Ge<sub>4</sub>PbC<sub>3</sub> [No. 156]
functional: PET-OMAD-S (machine-learned potential)
C<sub>44</sub>: 50.01 GPa

Ca<sub>2</sub>Sc<sub>2</sub>CAs<sub>2</sub> [No. 187], +1.2% axial strain in the [0001] direction
functional: LDA (VWN)
theoretical band gap: 0.00 eV

NbP [No. 187], (10-10) biaxial strain, ε = -0.75%
functional: PBEsol
remark: without LO-TO splitting
top zone-centre optical mode: 378 1/cm
lab value: unstrained NbP (non-centrosymmetric body-centred tetragonal (NbAs type), I41md): highest zone-centre phonon = 389.2 cm⁻¹ (single crystal, 300 K, polarized micro-Raman)

TaMoCuAl<sub>5</sub> [No. 123]
functional: SevenNet-0 (machine-learned potential)
remark: without LO-TO splitting
top zone-centre optical mode: 315 1/cm

Ruddlesden–Popper Sr<sub>3</sub>Ti<sub>2</sub>O<sub>7</sub> [No. 139], uniaxial ε_[110] = -2.4%, ε<sub>⊥</sub> = 0
functional: rigid-ion Morse (force field)
strain energy: 6.433 meV atom⁻¹
stress along the uniaxial loading direction (positive for tension): -6.761 GPa

Sb<sub>2</sub>Se<sub>8</sub>I [No. 97]
functional: PET-MAD-S 1.6 (machine-learned potential)
enthalpy of formation: 0.07 eV atom⁻¹

TiMoPt<sub>3</sub>Co<sub>3</sub> [No. 115]
functional: MACE-MPA-0 (machine-learned potential)
cell volume per atom: 13.8 Å3/atom

In<sub>2</sub>AlGaAs<sub>4</sub> [No. 6]
functional: PET-OMat-S (machine-learned potential)
cell volume per atom: 26.5 Å3/atom

ScRuPd [No. 74]
functional: PBE
cell volume per atom: 17.0 Å3/atom

MgZnO<sub>2</sub> [No. 115], 5 GPa
functional: PBEsol
(V − V<sub>0</sub>)/V<sub>0</sub>: -3.444 %

In<sub>4</sub>PSb<sub>3</sub> [No. 115]
functional: PBEsol
remark: without LO-TO splitting
top zone-centre optical mode: 270 1/cm

Tl<sub>2</sub>Te<sub>5</sub> [No. 87]
functional: PBEsol
lowest ω<sub>opt</sub>(Γ) (< 0 if imaginary): 13.23 1/cm

WPt [No. 123]
functional: PBEsol
remark: without LO-TO splitting
top zone-centre optical mode: 167 1/cm

wurtzite AlSb
functional: AM05
K<sub>0</sub>: 52 GPa
lab value: AlSb (phase not stated): bulk modulus = 59.3 GPa (298 K, cubic, from single-crystal elastic constants)

PaIr3 [Pm-3m], +2.4% biaxial strain in the (001) plane
functional: WC
DOS within ~0.2 eV of E<sub>F</sub>: 0.513 states/eV per atom
avg. Fermi velocity v<sub>F</sub>: 5.868 10⁵ m/s

MnB4 [Immm], spins ferromagnetic
functional: PBEsol
DOS within ~0.4 eV of E<sub>F</sub>: 0.188 states/eV per atom
spin polarisation in the vicinity of the Fermi level: -4.40 %
maximum atom-resolved spin moment: 0.516 μB

FeCl2 [C2/m], on the lattice of MnCl2
functional: PBE+D2
maximum atom-resolved spin moment: 3.464 μB
lab value: unstrained FeCl2 (CdCl2 type, R-3m): ordered moment = 4.5 μB (for Fe, extrapolated to 0 K)

GaAlO<sub>3</sub> [No. 161], (10-10) biaxial strain, ε = -0.75%
functional: PBEsol
cell volume per atom: 9.0 Å3/atom

Co<sub>3</sub>PdSi<sub>4</sub> [No. 146], (10-10) biaxial strain, ε = -1%
functional: r²SCAN
DOS within ~0.2 eV of E<sub>F</sub>: 0.401 states/eV per atom

orthorhombic BiVO<sub>4</sub>
functional: PBE
K<sub>0</sub>: 75 GPa
lab value: BiVO4 (C2/c): bulk modulus = 150 GPa

FeZnMn<sub>4</sub>O<sub>8</sub> [No. 216]
functional: PBE+U
unit cell dimension a: 8.608 Å

Ti5RuAlC3 [R3m]
functional: MACE-MPA-0 (machine-learned potential)
lowest ω<sub>opt</sub>(Γ) (< 0 if imaginary): 63.61 1/cm

SrPbSn<sub>2</sub>O<sub>6</sub> [No. 107]
functional: MACE-MPA-0 (machine-learned potential)
lowest ω<sub>opt</sub>(Γ) (< 0 if imaginary): -142.0 1/cm

MoSeTe, sheet, under an in-plane biaxial strain of +3.6%
functional: PBEsol
electron affinity: 4.23 eV

W<sub>2</sub>Mo<sub>2</sub>Se<sub>3</sub>Te<sub>5</sub> [No. 156]
functional: HSEsol
theoretical minimum direct band gap: 1.216 eV

HfGeSi4N8 [I-4], +1.5% uniaxial strain along [001]
functional: PBEsol
strain energy: 0.648 meV atom⁻¹
stress along the uniaxial loading direction (positive for tension): 1.407 GPa

KBiAlTaO<sub>6</sub> [No. 99]
functional: WC
theoretical minimum direct band gap: 2.816 eV

HfVRe [No. 74], uniaxial ε_[100] = +2%, ε<sub>⊥</sub> = 0
functional: PBEsol
⟨d<sub>NN</sub>⟩: 2.737 Å
shortest bond length from V to its first coordination sphere: 2.596 Å
longest V–neighbour distance in the first coordination sphere: 2.631 Å

GeSi<sub>2</sub>N<sub>4</sub> [No. 160], uniaxial ε_[1-100] = +2.4%, ε<sub>⊥</sub> = 0
functional: HSE06@PBE
theoretical minimum direct band gap: 3.615 eV

Hf3TiN4 [Cmmm], +1% biaxial strain in the (100) plane
functional: LDA
DOS within ~0.2 eV of E<sub>F</sub>: 0.359 states/eV per atom

TaRe<sub>2</sub>S<sub>5</sub>Se, sheet, uniaxial strain of +2.4% in the sheet plane, transverse to the shortest primitive vector
functional: r²SCAN
theoretical band gap: 0.00 eV

Ga<sub>2</sub>AlP<sub>3</sub> [No. 119]
functional: GFN1-xTB (tight binding)
cell volume per atom: 22.1 Å3/atom